Simulation summary

* OsTlBr6 [#166], +1.5% uniaxial strain along [11-20], other dimensions held: DFT (PBEsol) magnetic moment 0.00 μB/atom
* Co3Ni [P63/mmc]: r2SCAN meta-GGA magnetic moment 1.50 μB/atom
* Ti3Se4 [#12], +1.5% uniaxial strain along [001]: HSE06 hybrid DFT (remark: doubtful: the run may have ended in a false, metastable or unconverged electronic or spin state) magnetic moment 0.00 μB/atom
* PdCrSe4 [#10]: PBEsol+SOC magnetic moment 0.42 μB/atom
* FeIr3 [#221], +1.6% uniaxial strain along [001], other dimensions held: PBEsol+SOC magnetic moment 0.00 μB/atom
* V2Pt3S6Se4 [#156]: r2SCAN+D3(BJ) magnetic moment 0.15 μB/atom
* C14H8Fe2N6O4S4 [#2], at 8 GPa: HSE06+D3 magnetic moment 0.05 μB/atom
* orthorhombic MnCoSi [Pnma]: LAK magnetic moment 1.33 μB/atom
* L21 NbCo2Al, -1.5% uniaxial strain along [001]: HSE06 hybrid DFT magnetic moment 0.50 μB/atom [experiment: unstrained NbCo2Al (Fm-3m): saturation moment per atom 0.3375 μB]
* Fe2Co3In [#12]: r2SCAN meta-GGA magnetic moment 1.77 μB/atom
* SrRuFeO6 [#162]: r2SCAN meta-GGA (remark: not the ground state; doubtful) magnetic moment 0.32 μB/atom
* Fe2Co3Pd4 [#12]: HISS magnetic moment 1.51 μB/atom